DFT results

Formula & Space group & Functional & Cell volume per atom [A^3/atom] & expt. \\
\hline
VFe3Si4 & R3 & DFT (r2SCAN) & 11.6 & - \\
As3 Co1 Mn3 Rh2 & Amm2 & DFT (r2SCAN) & 14.4 & - \\
Ca1 Pd3 Si2 & C2/m & DFT (r2SCAN) & 16.8 & - \\
Li1 O2 & Pbca & DFT (r2SCAN) & 9.4 & Li1 O2 (Fm-3m): volume 8.59 Å³/atom (diffraction) \\